1. CaMg2MnSe4 in I4/mmm, at 300 K: r²SCAN lattice thermal conductivity along the a axis 2.7 W m⁻¹ K⁻¹, phonon thermal conductivity along b 2.7 W m⁻¹ K⁻¹, lattice thermal conductivity along the c axis 2.5 W m⁻¹ K⁻¹
2. CdSnSbP in #9, 300 K: r2SCAN+rVV10 lattice thermal conductivity along the a axis 6.2 W m⁻¹ K⁻¹, phonon thermal conductivity along b 5.9 W m⁻¹ K⁻¹, lattice thermal conductivity along the c axis 6.2 W m⁻¹ K⁻¹
3. ZnGeO3 in #62, 300 K: r²SCAN lattice thermal conductivity κL 6.9 W m⁻¹ K⁻¹, lattice thermal conductivity without isotope scattering 7.0 W m⁻¹ K⁻¹, phonon thermal conductivity κph in grains of size 100 nm 4.9 W m⁻¹ K⁻¹, thermal diffusivity of the lattice 2.0 mm²/s, volumetric specific heat at constant volume 3.36 MJ/(m³ K), heat-capacity-weighted phonon–phonon linewidth in per cent of frequency 2.4
4. thortveitite (Sc2Si2O7), 300 K: r²SCAN lattice thermal conductivity κL 9.8 W m⁻¹ K⁻¹, lattice thermal conductivity without isotope scattering 9.8 W m⁻¹ K⁻¹, phonon thermal conductivity κph in grains of size 100 nm 6.4 W m⁻¹ K⁻¹, thermal diffusivity of the lattice 4.1 mm²/s, volumetric specific heat at constant volume 2.39 MJ/(m³ K), heat-capacity-weighted phonon–phonon linewidth in per cent of frequency 1.8; vs experiment: thermal conductivity 9.3 W/(m K) (polycrystal, 295 K, steady-state thermoreflectance)
5. HgBeS2 in #33, 300 K: r²SCAN lattice thermal conductivity κL 1.8 W m⁻¹ K⁻¹, lattice thermal conductivity without isotope scattering 1.8 W m⁻¹ K⁻¹, phonon thermal conductivity κph in grains of size 100 nm 1.3 W m⁻¹ K⁻¹, thermal diffusivity of the lattice 1.0 mm²/s, volumetric specific heat at constant volume 1.82 MJ/(m³ K), heat-capacity-weighted phonon–phonon linewidth in per cent of frequency 2.7
6. CaSeO4 in Cmce, at 300 K: r²SCAN lattice thermal conductivity along the a axis 4.1 W m⁻¹ K⁻¹, phonon thermal conductivity along b 2.9 W m⁻¹ K⁻¹, lattice thermal conductivity along the c axis 4.2 W m⁻¹ K⁻¹
7. BaLu2O4 in #227, 300 K: r²SCAN lattice thermal conductivity κL 7.6 W m⁻¹ K⁻¹, lattice thermal conductivity without isotope scattering 7.7 W m⁻¹ K⁻¹, phonon thermal conductivity κph in grains of size 100 nm 4.2 W m⁻¹ K⁻¹, thermal diffusivity of the lattice 3.7 mm²/s, volumetric specific heat at constant volume 2.09 MJ/(m³ K), heat-capacity-weighted phonon–phonon linewidth in per cent of frequency 2.8
8. stannite Cu2ZnSiSe4, 300 K: r²SCAN lattice thermal conductivity along the a axis 5.8 W m⁻¹ K⁻¹, phonon thermal conductivity along b 5.8 W m⁻¹ K⁻¹, lattice thermal conductivity along the c axis 5.2 W m⁻¹ K⁻¹
9. pyroxene CaMnGe2O6, 600 K: r2SCAN+U lattice thermal conductivity along the a axis 2.4 W m⁻¹ K⁻¹, phonon thermal conductivity along b 1.9 W m⁻¹ K⁻¹, lattice thermal conductivity along the c axis 3.3 W m⁻¹ K⁻¹
10. Ag3VTe4 in P-43m, at 300 K: r2SCAN+rVV10 lattice thermal conductivity κL 1.8 W m⁻¹ K⁻¹, lattice thermal conductivity without isotope scattering 1.8 W m⁻¹ K⁻¹, phonon thermal conductivity κph in grains of size 100 nm 1.1 W m⁻¹ K⁻¹, thermal diffusivity of the lattice 1.4 mm²/s, volumetric specific heat at constant volume 1.27 MJ/(m³ K), heat-capacity-weighted phonon–phonon linewidth in per cent of frequency 2.3
11. Zn2MnTa2O8 in C2/c, at 600 K: r2SCAN+U lattice thermal conductivity along the a axis 1.9 W m⁻¹ K⁻¹, phonon thermal conductivity along b 2.1 W m⁻¹ K⁻¹, lattice thermal conductivity along the c axis 2.9 W m⁻¹ K⁻¹
12. ScGa2MoO6 in #15, 600 K: r2SCAN+U lattice thermal conductivity κL 9.4 W m⁻¹ K⁻¹, lattice thermal conductivity without isotope scattering 9.5 W m⁻¹ K⁻¹, phonon thermal conductivity κph in grains of size 100 nm 5.8 W m⁻¹ K⁻¹, thermal diffusivity of the lattice 2.9 mm²/s, volumetric specific heat at constant volume 3.21 MJ/(m³ K), heat-capacity-weighted phonon–phonon linewidth in per cent of frequency 1.8
13. chalcopyrite BeSiAs2, 600 K: r²SCAN lattice thermal conductivity along the a axis 49 W m⁻¹ K⁻¹, phonon thermal conductivity along b 49 W m⁻¹ K⁻¹, lattice thermal conductivity along the c axis 49 W m⁻¹ K⁻¹
14. TaVO4 in #13, 300 K: r2SCAN+U lattice thermal conductivity κL 12 W m⁻¹ K⁻¹, lattice thermal conductivity without isotope scattering 12 W m⁻¹ K⁻¹, phonon thermal conductivity κph in grains of size 100 nm 7.2 W m⁻¹ K⁻¹, thermal diffusivity of the lattice 4.4 mm²/s, volumetric specific heat at constant volume 2.82 MJ/(m³ K), heat-capacity-weighted phonon–phonon linewidth in per cent of frequency 1.4
15. orthorhombic K3SbS4, 300 K: r2SCAN+rVV10 lattice thermal conductivity κL 0.43 W m⁻¹ K⁻¹, lattice thermal conductivity without isotope scattering 0.43 W m⁻¹ K⁻¹, phonon thermal conductivity κph in grains of size 100 nm 0.42 W m⁻¹ K⁻¹, thermal diffusivity of the lattice 0.32 mm²/s, volumetric specific heat at constant volume 1.36 MJ/(m³ K), heat-capacity-weighted phonon–phonon linewidth in per cent of frequency 7.0
16. KErO2 in #166, 600 K: r²SCAN lattice thermal conductivity along the a axis 5.8 W m⁻¹ K⁻¹, phonon thermal conductivity along b 5.8 W m⁻¹ K⁻¹, lattice thermal conductivity along the c axis 2.1 W m⁻¹ K⁻¹